Compound & Space group & Case & Method & Remark & net magnetic moment μ [μ_B/atom] & experiment \\
\hline
cubic tetracobalt nitride (Co$_{4}$N) & Pm$\bar{3}$m & 12 GPa & vdW-DF2 & - & 1.23 & - \\
CoPt7Si2 & I4/mmm & - & PBEsol+SOC & - & 0.27 & - \\
orthorhombic lanthanum cobaltite (LaCoO$_{3}$) & Imma & - & DFT (PBEsol) & - & 0.22 & LaCoO3 (phase not stated): saturation moment per atom = 0.14 μB (film, 10 K, epitaxially strained on LSAT(111)) \\
orthorhombic Pb$_{2}$Co$_{2}$FeMn & Pmc2$_{1}$ & - & MGGAC & - & 1.57 & - \\
PbRhF6 & R-3 & on the lattice of SnRhF6 & r2SCAN meta-GGA & - & 0.12 & - \\
Rb2MnF4 & I4/mmm & - & LDA+U & - & 0.71 & - \\
orthorhombic FeY$_{2}$C & Immm & +1% biaxial strain in (001), no Poisson relaxation & SOGGA & - & 0.21 & - \\
orthorhombic Mn$_{2}$La$_{2}$O$_{5}$ & Pbam & +1.5% shear deformation between [001] and [010] & vdW-DF2 & - & 0.80 & - \\
cubic Ir$_{3}$Fe & Pm$\bar{3}$m & uniaxially strained by -0.8% along [001] & DFT (PBEsol) & - & 0.00 & - \\
tetragonal Pd$_{3}$Co$_{3}$FeMn & P4mm & - & SCAN & - & 1.63 & - \\
MnC₁₈N₅H₁₆O₄ & P1̄, triclinic & +4.5% uniaxial strain along [001] & rVV10 & - & 0.09 & - \\
Cu2MnGeS4 & I-42m & +2% biaxial strain in the (001) plane & rVV10 & - & 0.62 & - \\
trigonal Pt$_{2}$VS$_{6}$ & P$\bar{3}$m1 & - & TPSS & - & 0.12 & - \\
rhombohedral HoLiO$_{2}$ & R$\bar{3}$m & - & r2SCAN meta-GGA & - & 1.00 & - \\
orthorhombic Mn$_{2}$CaO$_{5}$ & Pmmn & uniaxially strained by +3% along [001] & r2SCAN meta-GGA & - & 0.00 & - \\
tetragonal IrCo$_{5}$ & P4/mmm & - & SCAN & - & 1.49 & - \\
Fe3CoSi4 & R3 & +1.2% biaxial strain in the (0001) plane & HSE06 hybrid DFT & - & 0.61 & - \\
trigonal Hg$_{8}$NbMn$_{3}$ & P3m1 & 10 GPa & r2SCAN meta-GGA & - & 0.85 & - \\
tetragonal AuNi$_{6}$Ir & P4/mmm & - & HSE12 & - & 0.85 & - \\
tetragonal Cd$_{4}$Fe$_{5}$Mn & P4/mmm & keeping the MnFe$_{5}$Ga$_{4}$ lattice & r2SCAN meta-GGA & - & 1.24 & - \\
orthorhombic manganese monoboride (MnB) & Cmcm & +1.6% biaxial strain in (010), no Poisson relaxation & vdW-DF2 & - & 0.79 & unstrained MnB (Cmcm): saturation moment per atom = 0.77 μB (10 K, vibrating-sample magnetometry) \\
cubic uranium trialuminide (UAl$_{3}$) & Pm$\bar{3}$m & uniaxially strained by +0.75% along [001] & r2SCAN meta-GGA & not the ground state & 0.68 & - \\
orthorhombic OsF$_{2}$I$_{2}$ & Cmmm & - & r2SCAN+rVV10 & - & 0.00 & - \\
rhombohedral TaCr$_{3}$Cu$_{2}$S$_{8}$ & R$\bar{3}$m & 120° spin structure & HSE06 hybrid DFT & - & 0.00 & - \\